{"compound": "ordered Cd0.2Hg0.4Zn0.4Se", "space_group": "I-4m2", "method": "PET-OMAD-S (machine-learned potential)", "wavenumber of the lowest-lying optical phonon at the Brillouin zone centre (negative if imaginary) [1/cm]": 22.33, "mean phonon thermal conductivity κph at a temperature of 300 K [W/(m·K)]": 1.231, "κL (⊥ c, 300 K) [W/(m·K)]": 1.449, "isotropic average of the lattice thermal conductivity tensor at 300 K in the absence of isotopic disorder [W/(m·K)]": 1.243}
{"compound": "ZrMoNi2Ge4", "space_group": "P4mm", "method": "PBEsol+SOC", "magnetic moment [μB/atom]": 0.02}
{"compound": "HfTiMoNi", "space_group": "P4mm", "method": "DFT-LDA", "remark": "doubtful", "average band velocity magnitude at EF [10⁵ m/s]": 3.106}
{"compound": "In4N3As", "space_group": "Pmm2", "method": "MS0", "ΔEf [eV/atom]": 0.13}
{"compound": "ordered In0.5Ga0.5S0.5Te0.25Se0.25", "space_group": "Pm", "method": "r2SCAN meta-GGA", "remark": "doubtful: it relaxed to a cell whose proportions differ from the given one's by over 8%", "theoretical direct gap Eg,dir [eV]": 1.861}
{"compound": "YC3O6H3", "space_group": "R3m", "method": "HSE06 hybrid DFT", "theoretical energy gap [eV]": 5.87}
{"compound": "ordered Ag2Te0.5Se0.5", "space_group": "P4mm", "method": "r2SCAN+rVV10", "theoretical energy gap [eV]": 0.46}
{"compound": "NiAuIn", "space_group": "Imma", "method": "SevenNet-0 (machine-learned potential)", "remark": "doubtful: it relaxed to a cell whose proportions differ from the given one's by over 8%", "wavenumber of the lowest-lying optical phonon at the Brillouin zone centre (negative if imaginary) [1/cm]": 12.61}
{"compound": "PdTe2Se3", "space_group": "Pm", "method": "HSE06 hybrid DFT", "ΔEf [eV/atom]": -0.14}
{"compound": "InGaAl2O6", "space_group": "R-3", "system": "-1% uniaxial strain along [0001]", "method": "PET-OMAD-S (machine-learned potential)", "average volume per atom [Å³/atom]": 10.5}
{"compound": "Ga2AlAsSb2", "space_group": "P3m1", "system": "on the lattice of Ga2AlPSb2", "method": "DFT (PBEsol)", "remark": "without LO-TO splitting", "highest optical phonon frequency at Γ [1/cm]": 340}
{"compound": "La2O2Te", "space_group": "I4/mmm", "system": "+0.75% uniaxial strain along [110]", "method": "DFT (PBEsol)", "wavenumber of the lowest-lying optical phonon at the Brillouin zone centre (negative if imaginary) [1/cm]": 73.07, "mean phonon thermal conductivity κph at a temperature of 300 K [W/(m·K)]": 7.985, "κL (⊥ c, 300 K) [W/(m·K)]": 9.922, "lattice contribution to the c-axis thermal conductivity at 300 K [W/(m·K)]": 4.111, "isotropic average of the lattice thermal conductivity tensor at 300 K in the absence of isotopic disorder [W/(m·K)]": 8.204}
{"compound": "ordered Cs0.5Rb1.5Te0.75Se0.25", "space_group": "Fmm2", "method": "DFT (PBEsol)", "ΔEf [eV/atom]": -1.01}
{"compound": "TiNi3Cu2", "space_group": "P4/mmm", "method": "MGGAC", "average DOS within approximately ±0.2 eV of the Fermi level [states/eV per atom]": 0.467}
{"compound": "Zr2RuZn2", "space_group": "I4/mmm", "method": "DFT (PBEsol)", "remark": "without LO-TO splitting", "highest optical phonon frequency at Γ [1/cm]": 219}
{"compound": "La2NbAsO8", "space_group": "I-4m2", "method": "r2SCAN meta-GGA", "average volume per atom [Å³/atom]": 15.8}
{"compound": "MgZn2In2Se6", "space_group": "P1", "system": "+1% biaxial strain in the (100) plane", "method": "r2SCAN meta-GGA", "total energy per atom referenced to zero strain [meV per atom]": 1.154, "mean in-plane stress (negative in compression) [GPa]": 0.693}
{"compound": "In3Ga3Sb2P4", "space_group": "Cm", "system": "+0.8% biaxial strain in the (001) plane", "method": "r2SCAN meta-GGA", "d_max from Sb to its first coordination shell [angstrom]": 2.829, "ε⊥ (normal to the (001) plane) [%]": -0.625}
{"compound": "Mo2IrSi3", "space_group": "P4/mmm", "system": "+3% biaxial strain in the (110) plane, other dimensions held", "method": "r2SCAN meta-GGA", "average DOS within approximately ±0.2 eV of the Fermi level [states/eV per atom]": 0.648, "total energy per atom referenced to zero strain [meV per atom]": 37.53, "mean in-plane stress (negative in compression) [GPa]": 13.56}
{"compound": "ZrCu5P", "space_group": "P4/mmm", "method": "DFT (PBEsol)", "average volume per atom [Å³/atom]": 14.0}
{"compound": "Mg3N2", "space_group": "P63/mmc", "system": "-0.75% biaxial strain in the (0001) plane", "method": "HSE12", "theoretical energy gap [eV]": 2.99, "experimental value": "unstrained Mg3N2 (Ia-3): band gap = 2.8 eV"}
{"compound": "NbAl7", "space_group": "P2/m", "method": "r2SCAN meta-GGA", "average volume per atom [Å³/atom]": 16.2}
{"compound": "ordered Ge0.5Si2.5N4", "space_group": "F-43m", "system": "+1.6% uniaxial strain along [111], other dimensions held", "method": "DFT (PBEsol)", "total energy per atom referenced to zero strain [meV per atom]": 4.727, "tension-positive uniaxial stress [GPa]": 10.95}
{"compound": "CaZn2P2", "space_group": "P-3m1", "system": "+4.5% uniaxial strain along [11-20]", "method": "optB88-vdW", "average volume per atom [Å³/atom]": 20.0, "experimental value": "unstrained CaZn2P2 (P-3m1): volume = 19.31 Å³/atom (diffraction)"}